| compound | symmetry | case | theory | result | observed |
|---|---|---|---|---|---|
| CsCl-type BaO | Pm-3m | - | mTASK | calculated smallest direct gap 3.364 eV | BaO (NaCl type, Fm-3m): smallest direct gap = 3.98 eV (single crystal, 2 K, direct gap at X point) |
| triclinic C$_{10}$H$_7$F$_2$N$_3$O | P$\bar{1}$, triclinic | under an applied pressure of 1.5 GPa | HSE03 | calculated smallest direct gap 3.955 eV | - |
| trigonal Zr$_2$TiS$_6$ | P$\bar{3}$1m, trigonal | - | HSEsol | calculated smallest direct gap 1.827 eV | - |
| monoclinic LuTaS$_4$ | P2/c, monoclinic | - | HSE | calculated smallest direct gap 1.883 eV; median energy of the optical transitions 5.045 eV | - |
| tetragonal BaTi$_2$SnO$_6$ | P4/mmm, tetragonal | - | HSE | calculated smallest direct gap 2.594 eV | - |
| chalcopyrite ZnSiAs$_2$ | - | -3.6% biaxial strain parallel to (110), zero out-of-plane strain | GGA-PBEsol | calculated smallest direct gap 0.630 eV | unstrained ZnSiAs2 (chalcopyrite, I-42d): smallest direct gap = 2.12 eV (300 K, A transition, pseudodirect material) |
| tetragonal Hf$_4$O$_4$TeS$_3$ | I4mm, tetragonal | - | r²SCAN | calculated smallest direct gap 1.663 eV | - |
| tetragonal perovskite SrHfO$_3$ | - | - | DD-RSH-CAM | calculated smallest direct gap 6.864 eV | SrHfO3 (Pnma): band gap = 6.1 eV (film, spectroscopic ellipsometry) |